When unstrained SrFeO3 (cubic perovskite, Pm-3m) is measured, the highest zone-centre phonon is 559 cm⁻¹ (300 K, far-infrared ellipsometry). MACE-MPA-0 (machine-learned potential) gives cubic perovskite strontium ferrate(IV) (+4.5% uniaxial strain parallel to [001]) (remark: without LO-TO splitting) a highest phonon wavenumber at q = 0 (without LO–TO splitting) of 444 1/cm.

r2SCAN gives Sc3In3TiSe8 (space group R-3m, rhombohedral) (remark: without LO-TO splitting) a highest phonon wavenumber at q = 0 (without LO–TO splitting) of 284 1/cm.